Computed values

* Rb2Na4Co2O5 [P42/mnm]: r2SCAN+U average volume per atom 16.2 Å³ per atom; vs experiment: volume = 16.47 Å³/atom (diffraction)
* PtCd [No. 123]: r2SCAN unscreened Drude ħω_p 7.26 eV, smallest principal Drude plasma energy ħω_p 6.73 eV, localized surface plasmon resonance quality factor −ε1/ε2 at 633 nm 0.39, solar absorptance αs (opaque) 35 %, T_vis of a 10 nm film 31 %, hyperbolic bandwidth 0.00 eV
* BaDyCo4O7 [No. 36]: r2SCAN+U electron effective mass m* 16.00 m0
* Y3CuO6 [No. 2]: r2SCAN B/G ratio 2.21, compressional wave velocity 6.64 km s⁻¹, shear sound velocity 3.52 km s⁻¹, average elastic wave velocity vm 3.94 km s⁻¹, Debye temp. 500 K, κph,min 1.4 W m⁻¹ K⁻¹
* Mg4Pt2GaSi [No. 187]: r2SCAN N(EF) 0.15 per eV per atom
* TmCd2 [No. 191]: r2SCAN 11 component of the elastic stiffness tensor in Voigt notation 136 GPa, 12 component of the elastic stiffness tensor in Voigt notation 43.1 GPa, 13 component of the elastic stiffness tensor in Voigt notation 41.4 GPa, 33 component of the elastic stiffness tensor in Voigt notation 81.1 GPa, 44 component of the elastic stiffness tensor in Voigt notation 32.3 GPa
* Zr2Be17 [No. 166]: r2SCAN imaginary dielectric function ε2 (interband only) at 0.5 eV 51, imaginary dielectric function ε2 (interband only) at 0.75 eV 33, imaginary dielectric function ε2 (interband only) at 1 eV 27, imaginary dielectric function ε2 (interband only) at 1.25 eV 26, imaginary dielectric function ε2 (interband only) at 1.5 eV 23, imaginary dielectric function ε2 (interband only) at 2 eV 19
* SrRhPtSn2 [No. 129]: r2SCAN abs. cross section per particle volume (small sphere in water, 400–700 nm) 27 μm²/μm³, abs. cross section per particle volume (small sphere in water, 700–1350 nm) 4.7 μm²/μm³
* Ag5Sb [No. 189]: r2SCAN unscreened Drude ħω_p 5.88 eV, smallest principal Drude plasma energy ħω_p 5.49 eV, localized surface plasmon resonance quality factor −ε1/ε2 at 633 nm 0.25, solar absorptance αs (opaque) 34 %, T_vis of a 10 nm film 18 %, hyperbolic bandwidth 0.00 eV
* Ba2AlF7 [No. 15]: r2SCAN hole mass parallel to the c-axis 14 m0, effective mass of holes normal to the (100) plane 23 m0, mh* (∥ b) 30 m0
* RaMnBi2 [No. 139]: r2SCAN+rVV10 Mn 3d PDOS per atom integrated over occupied states 5.4, occupied Mn 3d band center relative to the Fermi level -3.79 eV, Bi 6s PDOS per atom integrated over occupied states 1.8, occupied Bi 6s band center relative to the Fermi level -10.64 eV, Bi 6p PDOS per atom integrated over occupied states 4.2, occupied Bi 6p band center relative to the Fermi level -2.15 eV
* BaPuO2N [No. 123]: HSE06 calculated direct gap Eg^dir 2.57 eV
* KCo2ScCl8 [No. 12]: r2SCAN+U+rVV10 net magnetic moment μ 0.00 μB per atom
* KCuTiSe2S [P21/m]: r2SCAN calculated bandgap energy 0.08 eV
* YMg14Bi [No. 38]: r2SCAN smallest magnesium–magnesium separation d_min 3.12 Å, Y–Bi nearest-neighbor distance 3.17 Å
* YAuSe2 [No. 40]: r2SCAN shifted to the HSE06 gap refractive index n along [100] at λ = 589 nm 4.44, nb(589 nm) 4.03, refractive index at 589 nm for light polarized along c 3.47